## KRbAu2(110) slab (space group No. 225), 5.8 Å thick layer
DFT-PBE results
IP: 3.5 eV

## Ta2Se5 (space group No. 59), two-dimensional crystal, thickness of 2 layers
r²SCAN+rVV10 results
IP: 6.4 eV

## Bi2ScSbSe2Te4 (space group No. 6), two-dimensional crystal, thickness of 2 layers
MS2 results
IP: 5.3 eV

## WMoSeS2Te, sheet
DFT-PBE results
remark: doubtful
IP: 5.9 eV

## InI(100) slab (space group No. 63), 7.1 Å thick layer
DFT-PBEsol results
IP: 5.0 eV

## Pt3S2Se4 (space group C2/m), sheet, 2 layers
PBE+D3(BJ) results
IP: 5.0 eV

## CdCl2 (space group No. 166), two-dimensional crystal, thickness of 3 layers
rev-vdW-DF2 results
IP: 8.1 eV

## Ga2AlAsSb2 (space group Imm2), (100) surface, 8.6 Å film
PBE+D3(BJ) results
IP: 4.6 eV

## GaAlAsSb(11-20) slab (space group No. 160), 12.6 Å thick layer
PBEsol+D3(BJ) results
IP: 4.8 eV

## MgZn4S4Se(11-20) slab (space group No. 160), 7.7 Å thick layer
DFT-PBEsol results
IP: 6.0 eV

## Si2GeSn(11-20) slab (space group No. 156), 4.1 Å thick hydrogen-passivated film
DFT-PBE results
IP: 5.4 eV

## MgCdZn2Te4(010) slab (space group No. 8), 6.6 Å thick layer
DFT (LDA) results
IP: 5.5 eV

## C, Si_C in a sheet, 1 out of 32
PBE+D3(BJ) results
remark: doubtful
IP: 4.1 eV

## α-Li2O(111) slab, 10.6 Å thick layer
DFT (LDA) results
IP: 4.4 eV

## InTe (space group No. 194), two-dimensional crystal, number of layers: 1
PBE+D3(BJ) results
IP: 5.5 eV

## InGaO3(0001) slab (space group No. 148), 4.7 Å thick layer
DFT-PBEsol results
IP: 5.3 eV

## Li2CaGeO4 (space group I-42m), (100) surface, 10.3 Å film
HSE06@PBE results
IP: 8.4 eV

## PbSe, (001) slab, approx. thickness 9 Å, Mg instead of the outermost Pb
revPBE results
IP: 5.0 eV

## 3C-SiC (space group F-43m), (110) surface, 6.2 Å film, hydrogen-capped
rVV10 results
IP: 5.3 eV

## anatase HfO2(110) slab, 7.1 Å thick layer
AM05 results
IP: 5.8 eV

## SnS2(001) slab (space group No. 227), 10.4 Å thick layer
PBE+D3 results
IP: 6.0 eV
measured: SnS2 (2H polytype, hexagonal layered, P-3m1): ionisation energy 6.44 eV (single crystal, (001) face, 300 K, XPS valence band and secondary electron cut-off)

## InCu3O2 (space group R-3m), (0001) surface, 13.1 Å film
RPBE results
IP: 4.2 eV

## PbO (space group No. 129), two-dimensional crystal, thickness of 4 layers
DFT-HSE06 results
IP: 4.7 eV

## ferruccite (NaBF4) (space group Cmcm), (001) surface, 10.3 Å film
DFT-PBE results
IP: 9.2 eV

## SnGeO4 (space group Pmn21), (100) surface, 7.7 Å film
HSE06@PBE results
IP: 8.0 eV

## NbVO5(010) slab (space group No. 8), 5.6 Å thick layer
DFT-HSE06 results
IP: 7.6 eV

## Sn2CGe(11-20) slab (space group No. 160), 7.8 Å thick layer
DFT-PBE results
IP: 4.2 eV

## wurtzite MgO(10-10) slab, 11.4 Å thick layer
DFT-PBEsol results
IP: 5.5 eV
measured: MgO (Fm-3m): ionisation energy 6.7 eV (MIES)

## GeSiO4(010) slab (space group No. 65), 9.2 Å thick layer
DFT-PBEsol results
IP: 7.6 eV

## Zn2SeTe(11-20) slab (space group No. 156), 8.3 Å thick layer
DFT-PBEsol results
IP: 5.5 eV

## Al2O3(11-20) slab (space group No. 160), 6.0 Å thick layer
DFT-PBEsol results
IP: 6.7 eV

## CdO(110) slab (space group No. 216), 10.9 Å thick layer
DFT-HSE06 results
IP: 6.6 eV